Simulation summary

1. ordered Ge0.5Si0.5O2 (110) surface in I41md, slab thickness = 4.3 Å: PBEsol+D3(BJ) ionization potential 8.6 eV
2. KAlF4 in I-4m2, (100) surface, 14.6 Å film: PW91 ionization potential 8.8 eV
3. GeSiN2O (010) surface in Cm, slab thickness = 6.0 Å: RPBE ionization potential 6.3 eV
4. A-type lutetium sesquioxide (10-11) surface in P-3m1, slab thickness = 8.1 Å: PBEsol ionization potential 5.5 eV
5. alpha-quartz germanium(IV) oxide (0001) surface, slab thickness = 19.0 Å: HSE06@PBE ionization potential 9.8 eV
6. ordered Cd0.25Hg0.25Zn0.5S (11-20) surface in P3m1, slab thickness = 8.0 Å: vdW-DF-cx ionization potential 5.8 eV
7. molybdenum dioxydibromide, sheet: r2SCAN ionization potential 7.3 eV
8. 3R-zirconium(II) chloride, sheet, 1 layer thick: PBE+D3(BJ) ionization potential 4.0 eV
9. aluminium arsenide, (110) film, about 14 Å thick, with antimony in place of the outermost arsenic: PBE+D3(BJ) ionization potential 4.7 eV
10. elemental silicon (110) surface, H-passivated thin film, t = 9.6 Å: PBEsol ionization potential 4.7 eV
11. orthorhombic NaO4Cl (001) surface in Cmcm, slab thickness = 3.6 Å: PBEsol ionization potential 7.4 eV
12. orthorhombic GeS in Pnma, sheet, 1 layer: PBE0@PBE ionization potential 5.7 eV [observed: GeS (orthorhombic layered, Pnma): ionisation energy = 5.74 eV (XPS)]